Task: estimate the DFT (LDA) result for a sheet of MoTe2 (+2% biaxial strain in its plane).
Answer: calculated band gap 1.08 eV

Task: estimate the DFT-PBEsol result for In$_2$Ga$_2$PSbAs$_2$ [C2] (at a pressure of 2 GPa).
Answer: calculated band gap 0.22 eV

Task: estimate the PBE+D3(BJ) result for trigonal Se [P3$_2$21] (uniaxial [1-100] strain of -4.5%) (remark: without LO-TO splitting).
Answer: top optical phonon 202 cm-1
In experiments on unstrained Se (trigonal selenium, P3121), the highest zone-centre phonon is 237 cm⁻¹ (single crystal, A1, Raman).

Q: What does SevenNet-l3i5+D3(BJ) (machine-learned potential) give for LaLuO$_3$ [P3m1] (remark: without LO-TO splitting)?
A: The top optical phonon is 517 cm-1.

Q: What does DFT (LDA) give for In$_5$Ga$_3$Te$_3$Se$_5$ [Cm]?
A: The volume is 28.7 Å³/atom.

Q: What does r²SCAN+D3(BJ) give for monoclinic InSe?
A: The calculated band gap is 1.34 eV.
Experiment gives InSe (layered bulk crystal, polytype not specified, R3m) a band gap of 1.35 eV (optical transmission).

Q: What does DFT-PBE give for InBaF3 [#221] (in the unit cell of LiBaF3)?
A: The mean distance to the nearest neighbour is 2.182 Å and the mean distance from the In site to its 6 nearest neighbours is 2.015 Å.

Task: estimate the DFT-PBE result for SrPbTi2O6 [P4/mmm] (-2.4% biaxial strain in the (001) plane).
Answer: lattice constant a 3.855 Å, lattice constant c 8.061 Å, density 6.742 g/cm³, mean distance to the nearest neighbour 2.105 Å, shortest distance from Ti to its first shell of neighbours 1.928 Å and longest distance from Ti to its first shell of neighbours 2.038 Å

Q: What does DFT-PBEsol give for Hf$_2$SiN$_4$ [Cc]?
A: The hole mass (harmonic mean over directions) is 2.070 m_e.

Q: What does hybrid DFT (HSE06) give for AgO$_4$I [I-42m]?
A: The calculated smallest direct gap is 2.330 eV.

Q: What does GW (G0W0@PBEsol) give for ellisite (Tl$_3$AsS$_3$) (at a pressure of 2 GPa)?
A: The calculated band gap is 1.28 eV.

Task: estimate the rev-vdW-DF2 result for ZnGeO$_2$ [Cmc2$_1$].
Answer: mean electron mass 0.35 m_e

Q: What does DFT (LDA) give for AlGe$_2$TaO$_6$ [Fm-3m] (at a pressure of 2 GPa)?
A: The volume is 10.9 Å³/atom.

Q: What does CHGNet 0.3.0 (machine-learned potential) give for a two-dimensional crystal of BiSbTe$_3$ (in-plane uniaxial ε = +1.5%, ⊥ shortest lattice translation)?
A: The energy relative to the unstrained cell is 0.320 meV/atom and the uniaxial stress, positive in tension is 0.196 N/m.

Q: What does MACE-MPA-0 (machine-learned potential) give for Ru$_2$GeSi [P2$_1$]?
A: The lowest optical phonon at the zone centre (negative if imaginary) is 122.0 cm⁻¹.

Q: What does DFT (r2SCAN) give for AuCuSc2O4 [P-6m2] (at 9 GPa)?
A: The volume is 12.6 Å³/atom.

Task: estimate the HSE06@PBE result for wurtzite CdS (biaxially strained by -1.2% in the (11-20) plane).
Answer: calculated smallest direct gap 2.119 eV
When unstrained CdS (hexagonal, P63mc) is measured, the band gap is 2.42 eV.

Task: estimate the PET-OMat-S (machine-learned potential) result for Cs$_3$Sb [P6$_3$/mmc].
Answer: volume 56.2 Å³/atom

Task: estimate the r²SCAN+rVV10 result for Ca2BiNbO6 [Amm2].
Answer: mean electron mass 0.79 m_e

Q: What does DFT-PBEsol give for Al$_4$N$_2$AsSb [P-42m]?
A: The energy of formation is -0.48 eV/atom.

Q: What does DFT-PBE give for Hf$_4$PtSi$_3$ [Pm] (biaxially strained by +3% in the (001) plane)?
A: The volume is 18.5 Å³/atom.

Task: estimate the GW (G0W0@PBE) result for AlYO$_3$ [P3m1] (biaxially strained by +1% in the (0001) plane).
Answer: calculated smallest direct gap 4.540 eV

Task: estimate the DFT (r2SCAN) result for CsSb$_2$Se$_6$ [Fd-3m].
Answer: density of states within about 0.4 eV of the Fermi level 0.489 states/eV per atom

Task: estimate the DFT-PBEsol result for CdVSb2 [R3m].
Answer: net moment 0.41 μB/atom

Q: What does DFT-PBE give for MnCuV$_2$O$_7$ [C2]?
A: The net moment is 0.36 μB/atom.

Q: What does rigid-ion Morse (force field) give for TiSiO$_4$ [Cmmm] (biaxially strained by -0.5% in the (001) plane)?
A: The volume is 9.3 Å³/atom.

Task: estimate the PET-MAD-S 1.6 (machine-learned potential) result for In$_2$Ga$_2$AlAs$_5$ [R3m].
Answer: volume 25.1 Å³/atom

Q: What does MACE-MPA-0 (machine-learned potential) give for ZrWSi$_4$ [F222]?
A: The shear modulus (Hill average) is 107.4 GPa and the Young's modulus (Hill average) is 267.5 GPa.

Task: estimate the optB88-vdW result for CaMoSe2Cl [#119] (in the unit cell of CaMoS2Cl).
Answer: density of states within about 0.2 eV of the Fermi level 0.523 states/eV per atom

Task: estimate the MACE-MPA-0 (machine-learned potential) result for zinc-blende GaBi [F-43m] (remark: without LO-TO splitting).
Answer: top optical phonon 171 cm-1

Q: What does PET-OMat-S (machine-learned potential) give for Zr$_2$NiAuIn [Cmmm]?
A: The energy of formation is -0.54 eV/atom.

Q: What does EAM (force field) give for CoCu [Cmme]?
A: The volume is 11.7 Å³/atom.